DFT results

r2SCAN+rVV10 predicts that a neutral interstitial O atom in Fr₂CuF₆ [Fm3̄m] (relative to the pure elements, supercell of 36 atoms) (remark: doubtful: the cells may differ in a second way, such as a distortion that only some of them made, so their differences needn't come from the stated change) has a formation energy E_f of 2.01 eV.

HSE06 predicts that a neutral Rh vacancy (11-fold site) in HfRh₆SiP₃ [P6̄] (relative to the pure elements, supercell of 33 atoms) (remark: doubtful: it includes the strain energy of another functional's geometry) has a formation energy E_f of 2.36 eV.

r²SCAN predicts that a neutral As interstitial in In₂Al₃PAs₄ [I4̄m2] (30-atom supercell) has a largest host-atom relaxation distance of 1.064 Å.

PBEsol gives a CoNi(001) slab [C2/m] (11.3 Å thick) a surface formation energy of 2.62 J/m^2.

PBEsol gives a BaSr₃Sb₂O(100) slab [I4mm] (5.0 Å thick) an ionization energy of 2.43 eV.

When undoped ZrSSe (alloy, P-3m1) is measured, the band gap is 1.32 eV (optical absorption). r²SCAN gives a N substitutional on Se (site 5 of 5) in ZrSSe [P3m1] (1 out of 15) (remark: doubtful) a calculated maximum bandgap in the neighbourhood of the Fermi energy of 0.416 eV.

PET-OMat-S (machine-learned potential) predicts that Sc₂Mo₂Cr₇Co [Pm] (far configuration) has a pair binding energy (negative = bound) of -0.030 eV.

PBEsol+DMFT predicts that Zr substituting for Ti in AgMnTiS4 [Imma] (1 in 4) has a maximum PM-phase persistent d-shell moment of 3.440 μB and a largest instantaneous d-shell magnetic moment of 3.640 μB.